Calculated properties

Task: estimate the LDA result for the (0001) surface plane of GaMn3 (P63/mmc, hexagonal) (t_film = 4.0 Å).
Answer: specific surface energy 2.1 J/m2

Task: estimate the PBE result for MnP-type PdGe (Pnma).
Answer: unit-cell parameter a 5.870 Å, lattice constant b 3.556 Å, unit-cell parameter c 6.340 Å, ρ_calc 8.986 g cm⁻³, average distance from each atom to its closest neighbor 2.519 Å and closest atom–atom distance 2.519 Å
In experiments on it, a = 5.8, b = 3.5 Å (powder, X-ray diffraction, on the paper's own axes).

Task: estimate the rev-vdW-DF2 result for a sheet of Fe2AsI (P4mm) (1 layer).
Answer: theoretical band-gap energy 0.0 eV

Task: estimate the LDA result for the (110) surface of zinc-blende SiGe (F-43m) (5.9 Å film, hydrogen-capped).
Answer: theoretical band-gap energy 1.4 eV
Measurements on Si0.5Ge0.5 (alloy, amorphous) find an optical gap of 1.45 eV (film, hydrogenated a-Si,Ge:H, about 50 at.% Ge, glow discharge, Tauc plot).

Q: What does PBE give for the (11-20) surface of SrIn2P2 (P63/mmc) (6.1 Å film)?
A: The electron work function is 3.6 eV.

Task: estimate the LDA result for the (0001) surface plane of A7 elemental antimony (t_film = 11.1 Å) (remark: doubtful: it includes the strain energy of another functional's geometry).
Answer: specific surface energy 0.4 J/m2

Q: What does PET-OMAD-S (machine-learned potential) give for the (110) surface of PtAl4 (I4/m) (13.1 Å film)?
A: The specific surface energy is 0.8 J/m2.

Task: estimate the PBE+D3(BJ) result for Cs2TeBr3Cl3 (Fmm2, orthorhombic).
Answer: cell volume per atom 35 Å3/atom